DFT results

tetragonal HfAu₂ in I4/mmm
functional: PBE+D3
total magnetic moment per atom: 0.00 Bohr magnetons per atom

spinel zinc ferrite in Fd3̄m
functional: PBE+U
spin moment at the Fe site: 3.92 μB
spin moment at the O site: 0.09 μB
observed: ordered moment 3 μB (single crystal, for Fe, 6 K, single-crystal neutron diffraction)

monoclinic BGSe in Pc
functional: B3LYP
calculated bandgap: 2.58 eV
observed: band gap 2.64 eV

rhombohedral Sb in R-3m
functional: vdW-DF2
elastic stiffness c33: 14.9 GPa
elastic stiffness c44: 10.6 GPa
elastic stiffness c66: 19.9 GPa
observed: C33 44.6 GPa (rhombohedral, single crystal), C44 39.3 GPa (single crystal, 295 K), C66 34.2 GPa (single crystal, ultrasonic pulse echo)

tetragonal ordered In₀.₅Al₀.₅P in I4̄2d
functional: B3LYP
V/N: 23.6 Å^3/atom

NiO in Fm-3m
functional: PBE0
highest Γ-point phonon frequency including LO-TO splitting: 593 cm^-1
Γ-point LO phonon wavenumber: 593 cm^-1
observed: zone-centre LO phonon 577 cm⁻¹ (298 K, neutron scattering)

half-Heusler MnNiSb in F4̄3m
functional: PBE+D3
length of lattice vector a: 5.841 Å
observed: a = 5.903 Å (bulk)

sillenite-type Bi₁₂GeO₂₀
functional: BLYP
isotropic shear modulus: 19.8 GPa
aggregate Young's modulus: 51.2 GPa
polycrystalline Poisson's ratio ν: 0.290
elastic stiffness c11: 83.4 GPa
elastic stiffness c12: 19.1 GPa
elastic stiffness c13: 19.1 GPa
observed: shear modulus 32 GPa, Young's modulus 82 GPa, Poisson's ratio 0.28, C11 125 GPa (cubic, single crystal, 298 K), C12 30.5 GPa (point group 23, single crystal)

rock-salt titanium nitride in Fm3̄m
functional: r2SCAN0
remark: the same as without the splitting, since it is a metal in r²SCAN0
highest Γ-point phonon frequency including LO-TO splitting: 554 cm^-1

hambergite (Be₂(BO₃)(OH))
functional: r2SCANh
length of lattice vector a: 4.417 Å
unit-cell edge length b: 9.742 Å
unit cell dimension c: 12.126 Å
observed: a = 4.436, b = 9.654, c = 12.347 Å (diffraction, on the paper's own axes)

orthorhombic bismuth sulfide
functional: HSE06
static k value: 59.1
observed: static permittivity 100 (single crystal)

beta-magnesium silicide, structure relaxed at the r²SCAN level
functional: r2SCANh
calculated smallest valence-to-conduction band separation at the same k-point: 2.88 eV
observed: smallest direct gap 2.17 eV

rutile manganese(II) fluoride in P4₂/mnm
functional: RPBE
static k value: 10.0

cubic thallium vanadium sulfide in I4̄3m
functional: HSE06
length of lattice vector a: 7.639 Å
observed: a = 7.497 Å (cubic)

zinc-blende BP in F-43m, on the r2SCAN structure
functional: r2SCAN with independent particles and HSE06's gap, at long wavelengths
refractive index: 2.83
birefringence Δn: 0.000
observed: refractive index 2.98 (single crystal, Brewster angle at 778 nm)

cubic sodium sulfide
functional: r2SCAN0
length of lattice vector a: 6.493 Å
observed: a = 6.537 Å (anti-fluorite, 298 K)